Q: What does MACE-MPA-0 (machine-learned potential) give for YGaAlN₃ [#44] (remark: without LO-TO splitting)?
A: The highest zone-center phonon frequency is 571 cm⁻¹.

Q: What does DFT-PBEsol give for AsNbO₄ [#65] (remark: without LO-TO splitting)?
A: The highest zone-center phonon frequency is 689 cm⁻¹.

Q: What does PET-OMAD-S (machine-learned potential) give for HfTaSi4 [F222] (remark: without LO-TO splitting)?
A: The highest zone-center phonon frequency is 392 cm⁻¹.

Q: What does rVV10 give for NiCu₂Al [#216] (remark: without LO-TO splitting)?
A: The highest zone-center phonon frequency is 296 cm⁻¹.

Q: What does MACE-MPA-0 (machine-learned potential) give for RuCo [#221] (remark: without LO-TO splitting)?
A: The highest zone-center phonon frequency is 178 cm⁻¹.

Q: What does MACE-MPA-0 (machine-learned potential) give for MgSiO₃ [#12] (+3% (100) biaxial strain, out-of-plane dimension fixed) (remark: without LO-TO splitting)?
A: The highest zone-center phonon frequency is 949 cm⁻¹.
When unstrained MgSiO3 (R-3) is measured, the highest zone-centre phonon is 802 cm⁻¹ (powder, 293 K, Raman spectroscopy).

Q: What does DFT-PBEsol give for a sheet of BiSb₃SeTe₅ (remark: without LO-TO splitting)?
A: The highest zone-center phonon frequency is 177 cm⁻¹.

Q: What does PET-MAD-S 1.6 (machine-learned potential) give for SiGe [#51] (uniaxial strain ∥ [001]: -0.8%) (remark: without LO-TO splitting)?
A: The highest zone-center phonon frequency is 483 cm⁻¹.
Experiment gives Si0.5Ge0.5 (diamond-type random alloy, Fd-3m) a highest zone-centre phonon of 490 cm⁻¹ (film, 300 K, Raman scattering).

Task: estimate the PET-MAD-S 1.6 (machine-learned potential) result for MgCd₃S₃Se [#6] (remark: without LO-TO splitting).
Answer: highest zone-center phonon frequency 323 cm⁻¹

Task: estimate the DFT-PBEsol result for RuFeS₄ [#10] (+1.5% (010) biaxial strain) (remark: without LO-TO splitting).
Answer: highest zone-center phonon frequency 462 cm⁻¹

Q: What does rev-vdW-DF2 give for hexagonal-diamond Ge [#194] (+3.6% (0001) biaxial strain) (remark: without LO-TO splitting)?
A: The highest zone-center phonon frequency is 269 cm⁻¹.
In experiments on unstrained Ge (4-layer polytype, P63/mmc), the highest zone-centre phonon is 299 cm⁻¹ (powder, Raman).

Task: estimate the PBE+D3(BJ) result for ZrGeTe [#129] (uniaxial strain ∥ [001]: -2.4%) (remark: without LO-TO splitting).
Answer: highest zone-center phonon frequency 257 cm⁻¹